First-principles data

* HfTaNb2N4 in Pmm2: PBE density of states within about 0.2 eV of the Fermi energy 0.340 states/eV per atom
* Zr2CO in R-3m: RPBE density of states within about 0.4 eV of the Fermi energy 0.317 states/eV per atom
* MgZnO2 in I-42d: PBE computed energy gap 1.94 eV; vs expt.: Mg0.5Zn0.5O (alloy): band gap = 4.5 eV (film, metastable solid solution)
* Ge5Si7 in P3m1, +1% uniaxial strain along [1-100]: GFN1-xTB (tight binding) cell volume per atom 23.0 A^3/atom
* Sn2Si4C5Ge in Pm: PET-OMAD-S (machine-learned potential) (remark: without LO-TO splitting) ω_max(Γ) 816 1/cm
* Sn3S4Se2, sheet, in-plane strain: +1%, biaxial: HSE06@PBE computed minimum direct band gap 1.819 eV
* TaN (tantalum mononitride) in P6_3/mmc: PBEsol cell volume per atom 10.5 A^3/atom; vs expt.: volume = 9.89 Å³/atom (diffraction)
* C15 CaAl2 in Fd-3m: PET-OMAD-S (machine-learned potential) aggregate compressional wave velocity VP 6.428 km s⁻¹, polycrystalline shear wave velocity 3.826 km s⁻¹, ΘD (elastic) 457.8 K
* TeO2 in P212121: HSE06@PBE computed minimum direct band gap 4.305 eV; vs expt.: TeO2 (alpha-TeO2 (paratellurite), P41212): smallest direct gap = 3.79 eV (powder, diffuse reflectance spectroscopy)
* YV4Al8 in I4/mmm: PBE net spin moment 0.00 μB per atom
* FeSbO4 (iron(III) antimonate) in F222, +2.4% biaxial (100) strain at constant perpendicular cell length: r2SCAN average nearest-neighbor distance ⟨dNN⟩ 1.991 Å, min. Sb–1NN distance 1.968 Å, longest Sb bond length in the first coordination shell 2.024 Å
* InGaAl5As7 in Cm, uniaxial strain ε = +2% along [010]: GFN1-xTB (tight binding) cell volume per atom 22.6 A^3/atom
* Mo3TlN in Pm-3m, with the lattice vectors of Ti3TlN: PET-OMat-S (machine-learned potential) aggregate compressional wave velocity VP 5.482 km s⁻¹, polycrystalline shear wave velocity 2.946 km s⁻¹, ΘD (elastic) 397.4 K
* CrSb (chromium monoantimonide) in P6_3/mmc, initial structure: wurtzite: r2SCAN (remark: doubtful: it includes the strain energy of another functional's geometry) structural energy difference relative to the P63/mmc form 270.6 meV/atom
* SnSiO4 in Cmmm, +3% shear strain between [010] and [100]: GLLB-SC computed minimum direct band gap 4.513 eV
* KFeCrF6 in Imma: PBE+U largest local spin magnetic moment μ_spin 3.780 Bohr magnetons
* Ba4Bi2O in I4/mmm: PET-OMat-S+D3(BJ) (machine-learned potential) Voigt–Reuss–Hill shear modulus 19.85 GPa, polycrystalline Young's modulus (Hill) 49.94 GPa, c11 67.55 GPa, c12 20.14 GPa, c13 19.64 GPa, c33 56.84 GPa
* W2S3Se in P-6m2: HSE06@PBE computed minimum direct band gap 1.671 eV
* khatyrkite (Al2Cu), (001) biaxial strain, ε = +2%: EAM (force field) cell volume per atom 15.1 A^3/atom; vs expt.: unstrained Al2Cu (I4/mcm): volume = 14.96 Å³/atom (diffraction)
* GeBiSbSe4 in I-4m2: r2SCAN (remark: doubtful: it includes the strain energy of another functional's geometry) formation energy from the elements -0.18 eV atom⁻¹
* Zn2TeSe in P-4m2, (100) biaxial strain, ε = -0.5%: RPBE strain-induced change in total energy 0.240 meV/atom, average in-plane stress (σxx + σyy)/2 (tensile > 0) -0.408 GPa
* YGdO3 in P3m1, uniaxial strain ε = +2% along [1-100]: PBEsol net spin moment 1.40 μB per atom
* Ta3NbC4 in Pm-3m, +2.4% biaxial (001) strain at constant perpendicular cell length: r2SCAN computed energy gap 0.00 eV
* TaNb2P3 in Fdd2, (001) biaxial strain, ε = +1.5%: PET-OMAD-S (machine-learned potential) cell volume per atom 15.8 A^3/atom
* CdZn2S3 in P3m1, (0001) biaxial strain, ε = -1.6%: PBEsol directional harmonic mean hole mass ⟨1/mh*⟩⁻¹ 0.478 m₀, strain-induced change in total energy 4.604 meV/atom, average in-plane stress (σxx + σyy)/2 (tensile > 0) -2.063 GPa
* LuInAl2As4 in P4/mmm: PBEsol cell volume per atom 20.6 A^3/atom
* InAlP2 in P-4m2, (001) biaxial strain, ε = -0.8%: LDA (remark: without LO-TO splitting) ω_max(Γ) 424 1/cm
* monoclinic indium(II) selenide: HSE06 computed energy gap 1.15 eV; vs expt.: InSe (ε and β): band gap = 1.25 eV (298 K, direct, approximate)
* Mn2SeTe in P4/mmm: PBEsol (remark: not the ground state) computed energy gap 0.00 eV; vs expt.: Mn2SeTe (alloy, P63mc): band gap = 2.7 eV (film, UV-visible optical transmission)
* ZrMoN2 in P-3m1, uniaxial strain ε = -1% along [0001]: PBE computed energy gap 0.00 eV
* Mg7S4Se3 in R3m: optB88-vdW computed minimum direct band gap 2.768 eV
* In7AlSb7As in Pm: PBEsol formation energy from the elements -0.08 eV atom⁻¹